Simulation summary

Q: What does AM05 give for intermetallic MnAu2Ga [Fm-3m] (at the lattice parameters of MnRh2Ga)?
A: The magnetic moment is 0.9 Bohr magnetons per atom.

Q: What does AM05 give for ZnMnAgAsTe4 [I-4]?
A: The magnetic moment is 0.6 Bohr magnetons per atom.

Task: estimate the DFT (PBEsol) result for intermetallic ErZrBi [P4/nmm].
Answer: magnetic moment 0.8 Bohr magnetons per atom

Q: What does DFT-LDA give for intermetallic RuPtPdCu [F-43m]?
A: The magnetic moment is 0.4 Bohr magnetons per atom.

Q: What does DFT (PBEsol) give for Mn2CoNi3 [Cmmm]?
A: The magnetic moment is 1.4 Bohr magnetons per atom.

Q: What does r2SCAN meta-GGA give for Fe12GaGe3 [Imm2] (spins alternating (010) planes)?
A: The magnetic moment is 0.0 Bohr magnetons per atom.

Q: What does HSE06 hybrid DFT give for manganese boride (Mn5B2) [C2/c] (under uniaxial strain of +3% in the [010] direction, other dimensions fixed) (remark: doubtful: the result may owe much to the strain of another method's geometry)?
A: The magnetic moment is 2.2 Bohr magnetons per atom.

Q: What does HSE06 hybrid DFT give for magnesium iron oxide (Mg2FeO4) [Cmmm] (ferromagnetic alignment)?
A: The magnetic moment is 0.3 Bohr magnetons per atom.

Task: estimate the HSE06 hybrid DFT result for intermetallic CoPd2PtNi4 [P4/mmm].
Answer: magnetic moment 0.8 Bohr magnetons per atom

Task: estimate the DFT (PBEsol) result for lithium iron dioxide (LiFeO2) [I41/amd] (↑↑↓↓ spin order).
Answer: magnetic moment 0.0 Bohr magnetons per atom

Q: What does r2SCAN meta-GGA give for magnesium lanthanum iron oxide (MgLa2FeO6) [C2/m] (under an applied pressure of 4 GPa)?
A: The magnetic moment is 0.2 Bohr magnetons per atom.

Task: estimate the r2SCAN meta-GGA result for strontium nickel fluoride (Sr2NiF6) [P-3m1].
Answer: magnetic moment 0.2 Bohr magnetons per atom

Task: estimate the r2SCAN meta-GGA result for intermetallic Hf5Fe4Al [P4/mmm].
Answer: magnetic moment 0.2 Bohr magnetons per atom

Q: What does r2SCAN meta-GGA give for intermetallic CoCu3 [Cmmm]?
A: The magnetic moment is 0.5 Bohr magnetons per atom.

Task: estimate the DFT (PBEsol) result for barium ferroniobate (Ba2FeNbO6) [Fm-3m] (remark: not the ground state).
Answer: magnetic moment 0.5 Bohr magnetons per atom

Task: estimate the optPBE-vdW result for intermetallic CePdIn2 [Cmcm].
Answer: magnetic moment 0.2 Bohr magnetons per atom
Experimentally, CePdIn2 (Cmcm) has a saturation moment per atom of 0.4 μB (powder, 4.2 K, Faraday balance).